DFT results

TiNiSi [F-43m]
functional: LDA
volume: 13.6 Å³/atom
experiment: TiNiSi (Pnma): volume 13.19 Å³/atom (diffraction)

PtCuAl4 [R-3m]
functional: PET-MAD-S 1.6 (machine-learned potential)
elastic constant C44: 47.04 GPa

Si, substitutional C atom, substitution level 1/54
functional: LDA
theoretical widest gap near the Fermi level: 0.244 eV
theoretical gap between filled and empty levels: 0.244 eV
experiment: undoped Si (adamantine, Fd-3m): band gap 1.12 eV (300 K)

BaCd2CSe [P3m1], I substituting for Se, under -1% of biaxial strain in the (0001) plane (on the ordered crystal's own axes), 1 in 6
functional: HSE06
theoretical widest gap near the Fermi level: 0.320 eV
theoretical gap between filled and empty levels: 0.000 eV